Calculated properties

rock-salt VC (Fm-3m) by DFT (LDA) => average volume per atom 8.6 A^3/atom; vs experiment: volume 9.14 Å³/atom (diffraction)
Ti3Nb2C2N3 (Imm2) by DFT-PBEsol => average volume per atom 10.0 A^3/atom
Tl2Pb2CuO6 (I4/mmm), at 2.5 GPa by PET-MAD-S 1.6 (machine-learned potential) => average volume per atom 14.5 A^3/atom
rhombohedral InGaO3 (R-3) by DFT-PBEsol => average volume per atom 11.1 A^3/atom; vs experiment: InGaO3 (P63/mmc): volume 11.42 Å³/atom (diffraction)
InAlO3 (Pm-3m), at 4 GPa by revPBE => average volume per atom 10.2 A^3/atom
rhombohedral FeCoNi2 (R3m) by DFT-PBEsol => average volume per atom 10.8 A^3/atom
monoclinic Pt3IrSi4 (Cm) by DFT (r2SCAN) => average volume per atom 14.8 A^3/atom
In2GaYN4 (Pm), at 1.5 GPa by optB88-vdW => average volume per atom 15.4 A^3/atom
Cu3Au-type Pt3Sn, at 4 GPa by DFT (r2SCAN) => average volume per atom 16.1 A^3/atom; vs experiment: Pt3Sn (Pm-3m) at ambient pressure: volume 16.00 Å³/atom (diffraction)
tetragonal ScHf3Al12 (P4mm), -1% uniaxial strain along [001] by DFT-PBE => average volume per atom 17.2 A^3/atom
monoclinic As2SeTe2 (C2/m) by PET-OMat-S+D3(BJ) (machine-learned potential) => average volume per atom 25.7 A^3/atom
orthorhombic Nb3Ni2Al7 (Fmmm) by PET-OMat-S (machine-learned potential) => average volume per atom 15.5 A^3/atom